DFT results

Calculations on Co3Mn (Pm-3m, #221) with MEAM (force field) yield a V/N of 11.2 Å³/atom. Calculations on Zr2CN (R-3m, #166) with SevenNet-0 (machine-learned potential) yield a V/N of 12.7 Å³/atom. With PET-OMat-S (machine-learned potential), we obtain for Y3Sc4AlN8 (Pmmm, #47) a V/N of 12.5 Å³/atom. Calculations on fluorite-type PtSn2 (Fm-3m, #225) with optB86b-vdW yield a V/N of 22.9 Å³/atom. In the lab, PtSn2 (Fm-3m) shows a volume of 22.19 Å³/atom (diffraction). With MACE-MPA-0 (machine-learned potential), we obtain for 4H-Ge (P63/mmc) a V/N of 23.5 Å³/atom. Experimentally, Ge (Fd-3m) has a volume of 22.64 Å³/atom (298 K, diffraction). With PET-OMAD-S (machine-learned potential), we obtain for WGeO4 (Pnna) (+0.5% biaxial strain in the (010) plane) a V/N of 13.1 Å³/atom. Calculations on HfTi2WN4 (P3m1, #156) (at 4.5 GPa) with GGA-PBE yield a V/N of 10.1 Å³/atom. With GGA-PBEsol, we obtain for Ba3Al2Si2 (Immm, #71) (+3% biaxial strain in the (100) plane) a V/N of 32.0 Å³/atom. When unstrained Ba3Al2Si2 (Immm) is measured, the volume is 29.86 Å³/atom (diffraction). Calculations on Au7Ag3Sn2Bi3 (P3m1) with GGA-PBE yield a V/N of 23.8 Å³/atom. With GGA-PBEsol, we obtain for CuPt-ordered InGaAs2 (+1.5% uniaxial strain along [0001]) a V/N of 25.8 Å³/atom. Calculations on SnSi5 (P3m1) with PET-OMAD-S (machine-learned potential) yield a V/N of 22.2 Å³/atom. With GGA-PBEsol, we obtain for ZrTiN2 (P4/mmm, #123) a V/N of 10.7 Å³/atom.